First-principles data

hcp Sc (space group P63/mmc)
functional: DFT (PBE)
cell length a: 3.320 Å
c: 5.164 Å
ρ: 3.029 g cm⁻³
mean distance to the closest neighbouring atom: 3.216 Å
expt.: a = 3.31, c = 5.28 Å (hexagonal), density = 2.989 g/cm³ (α, 273 K)

wurtzite ZnSe (space group P63mc)
functional: DFT (PBE)
volume per atom: 23.6 Å^3/atom
expt.: volume = 22.39 Å³/atom (diffraction)

RuNiSi2 (space group P4/mmm), at 1.5 GPa
functional: DFT (r2SCAN)
lowest optical-branch frequency at the BZ center (negative for an imaginary mode): 126.4 cm⁻¹

ordered In₀.₂₅Ga₀.₇₅N (space group Cm)
functional: DFT (PBEsol)
cell length a: 12.06 Å
unit-cell edge length b: 3.264 Å
c: 5.675 Å
ρ: 6.388 g cm⁻³
mean distance to the closest neighbouring atom: 1.967 Å
lattice angle β of the conventional cell: 117.8 deg

cesium monoxide (Cs₂O) (space group R3̄m)
functional: DFT (LDA)
remark: doubtful
average high-frequency dielectric constant: 4.814

PbTiTe₃, 2D sheet
functional: rev-vdW-DF2
DOS within ~0.2 eV of E_F: 0.549 states/eV per atom

TiPt₃SSe₇ (space group Pm), under an applied pressure of 3 GPa
functional: r²SCAN+D3(BJ)
cell length a: 6.230 Å
unit-cell edge length b: 3.636 Å
c: 10.49 Å
ρ: 8.508 g cm⁻³
mean distance to the closest neighbouring atom: 2.457 Å
smallest first-neighbour distance of selenium: 2.476 Å

Ni₃Ag₂CuSn₂ (space group Pm), biaxially strained by +1.5% in the (010) plane
functional: MACE-MPA-0 (machine-learned potential)
volume per atom: 15.4 Å^3/atom

Mg3Zn5S7Se (space group P3m1), +2% biaxial strain in the (11-20) plane
functional: PET-OMat-S (machine-learned potential)
energy difference ΔE with respect to the unstrained lattice: 5.748 meV atom⁻¹
average in-plane stress (tensile positive): 2.129 GPa

VTi3Si4 (space group Pmmm)
functional: DFT (PBEsol)
ΔE_f: -0.55 eV atom⁻¹

MgSiO3 (space group C2/m), +0.75% uniaxial strain along [010]
functional: DFT (PBE)
directionally averaged hole effective mass (harmonic mean): 2.713 m₀
energy difference ΔE with respect to the unstrained lattice: 0.554 meV atom⁻¹
applied uniaxial stress (σ > 0 for tension): 2.278 GPa

MgSbF₅ (space group P2₁/c), +1.6% biaxial strain in (010), no Poisson relaxation
functional: HSE06@PBE
calculated energy gap: 5.63 eV